Computed values

Mg2SiO4 (space group P-3m1), +1.5% biaxial strain in the (0001) plane
functional: DSH
theoretical smallest direct gap: 8.658 eV
measured: unstrained Mg2SiO4 (forsterite, Pnma): band gap = 8.4 eV (single crystal)

RbTaF6 (space group Fm-3m), ε_[001] = +1%, uniaxial
functional: hybrid DFT (HSE06)
theoretical smallest direct gap: 8.797 eV

GeSi3C4 (space group P-4m2), -3% uniaxial strain along [001]
functional: HISS
theoretical smallest direct gap: 2.592 eV

CN (space group Pnnm), under biaxial strain of -1.5% in the (010) plane
functional: hybrid DFT (HSE06)
theoretical smallest direct gap: 6.371 eV
energy relative to the unstrained cell: 9.413 meV/atom
mean in-plane stress, positive in tension: -16.94 GPa

Cs2AgBiBr6 double perovskite, under biaxial strain of +1% in the (001) plane
functional: hybrid DFT (HSE06)
theoretical smallest direct gap: 3.254 eV
energy relative to the unstrained cell: 0.668 meV/atom
mean in-plane stress, positive in tension: 0.300 GPa
measured: Cs2AgBiBr6 (Fm-3m): smallest direct gap = 2.5 eV (film, optical absorption)

MgZn2In2O6 (space group R3m)
functional: TASK
theoretical smallest direct gap: 2.418 eV

In2Ga2AlAs5 (space group I-4m2), under biaxial strain of -1.6% in the (001) plane
functional: DFT (PBEsol)
theoretical smallest direct gap: 0.284 eV

Sr6ZrO8 (space group Fm-3m), 2 GPa
functional: DD-RSH-CAM
theoretical smallest direct gap: 6.869 eV